Computed values

compound & space group & system & theory & cell volume per atom [Å^3/atom] & expt. \\
\hline
GaAlN2 & Pmn21 & - & GGA-PBE & 11.2 & - \\
EuAg5 & P6/mmm & +1% biaxial strain in the (0001) plane & GGA-PBE & 22.0 & unstrained EuAg5 (P6/mmm): volume 21.17 Å³/atom (diffraction) \\
Ga2In2P3Sb & Amm2, orthorhombic & -1.6% uniaxial strain parallel to [100] & DFT-LDA & 24.3 & - \\
As2Se3Y4 & P-6m2, hexagonal & - & r²SCAN & 27.8 & - \\
β-gallium sesquioxide & C2/m, monoclinic & -1% uniaxial strain parallel to [010] & GFN1-xTB (tight binding) & 11.1 & unstrained Ga2O3 (C2/m): volume 10.44 Å³/atom (273 K, diffraction) \\
zirconium(IV) selenide & P-3m1, trigonal & - & optB88-vdW & 26.0 & - \\
Pb5CdTe6 & C2/m & - & PET-MAD-S 1.6 (machine-learned potential) & 33.9 & - \\
A15 Mo3Os & - & - & PET-OMat-S (machine-learned potential) & 15.5 & volume 15.33 Å³/atom (diffraction) \\